| Crystal | Symmetry | System | Theory | Remark | Computed band gap [eV] | observed |
|---|---|---|---|---|---|---|
| Na2PtI6 | R-3 | -1.5% [11-20] uniaxial strain | r2SCAN+D3(BJ) | - | 1.24 | - |
| InGa2Al3Sb6 | P3m1 | P = 2 GPa | HSEsol | - | 0.91 | - |
| SrTiF6 | R-3m | -1.5% biaxial strain in the (0001) plane | HISS | - | 7.54 | - |
| Au2ZnSiS2Te2 | C2 | - | TM | doubtful: the cell isn't fully relaxed | 1.33 | - |
| InGaAl2Sb2As2 | Cm | +2.4% uniaxial strain along [010] | WC | - | 0.22 | - |
| TlGeSbBr6 | P312 | - | DD-r2SCANH | - | 3.32 | - |
| hexagonal Ni3Sn | - | - | HSE12 | - | 0.00 | band gap 0 eV (metallic, no gap) |
| SrLaAu2P2 | P-3m1 | -1.2% [11-20] uniaxial strain | HSE06 hybrid DFT | - | 0.00 | - |